Computed values

CuIn5 in P4/mmm | HSE06 | volume: 23.6 Å³/atom
IrMnMoTa in P-43m | rVV10 | volume: 15.6 Å³/atom
C36H30N4 in P-1 | r2SCAN+D3(BJ) (remark: doubtful: the cell isn't fully relaxed) | volume: 9.6 Å³/atom; vs lab value: volume = 10.29 Å³/atom (296 K, diffraction)
AuF6V in R-3 | WC | volume: 14.2 Å³/atom
Cl6CsInPb in P312, ε_biax = +1.5% in the (0001) plane | MACE-MPA-0 (machine-learned potential) | volume: 40.2 Å³/atom
S9Sb2Si3 in P63/m, ε_biax = +2% in the (0001) plane | r2SCAN+D3(BJ) | volume: 26.1 Å³/atom
Cu3VSSe3 in R3m | PBEsol | volume: 20.3 Å³/atom
MgNi2 in Fd-3m | MACE-MPA-0 (machine-learned potential) | volume: 13.1 Å³/atom; vs lab value: MgNi2 (P63/mmc): volume = 13.29 Å³/atom (diffraction)
CsGeTaS5 in P-1 | r2SCAN | volume: 27.5 Å³/atom
C5HfTi3W in R3m, at 4 gigapascals | PET-MAD-S 1.6 (machine-learned potential) | volume: 10.5 Å³/atom
TaCo in P4/mmm | SevenNet-l3i5 (machine-learned potential) (remark: doubtful: it relaxed to a cell whose proportions differ from the given one's by over 8%) | volume: 14.3 Å³/atom
FeCo2NiPd in P-1, P-1 order with 60% unlike pairs | PET-OMat-S (machine-learned potential) | volume: 12.0 Å³/atom
Ag3Mn in I4/mmm | PBEsol (remark: not the ground state) | volume: 16.2 Å³/atom
MoCr3Al2C2 in P3m1 | PBEsol | volume: 11.4 Å³/atom
alpha-CO in P213, at 1 gigapascals | r2SCAN+D3(BJ) | volume: 17.2 Å³/atom
Ga2LaLuNi4 in P-6m2 | PET-OMat-S (machine-learned potential) | volume: 17.0 Å³/atom